First-principles data

| formula | space group | system | functional | remark | result | observed |
|---|---|---|---|---|---|---|
| omega-phase titanium | - | - | DFT (PBEsol) | - | calculated band gap 0.00 eV | Ti (P63/mmc): band gap = 0 eV (a metal, no gap) |
| AlBNP | P3m1 | +2.4% biaxial strain in the (0001) plane, other dimensions held | DFT (PBE) | - | energy relative to the unstrained structure 16.98 meV per atom; mean biaxial stress (tension positive) 9.364 GPa | - |
| TaCo₂Al | P4/mmm | - | r2SCAN meta-GGA | - | Debye temperature from elastic constants 447.2 K | - |
| K2PdCl4 | P4/mmm | - | TPSS | - | calculated Eg (direct) 1.673 eV | optical gap = 1.83 eV (single crystal, 8 K, optical absorption) |
| TaNb₂C₃ | P3̄m1 | - | PET-OMat-S (machine-learned potential) | - | volume per atom 11.4 Å3/atom | - |
| Sc₂BiSb | P4/mmm | - | DFT (PBEsol) | - | bulk modulus B0 68 GPa | - |
| Al₂GaN₃ | P3̄m1 | - | r2SCAN meta-GGA | doubtful | direction-averaged hole mass mh (harmonic mean) 1.029 m_0 | - |
| ZrTiN2 | P-6m2 | on the lattice of ZrMoN2 | r2SCAN meta-GGA | - | electron-phonon resistivity at 300 K 37.0 μΩ-cm | - |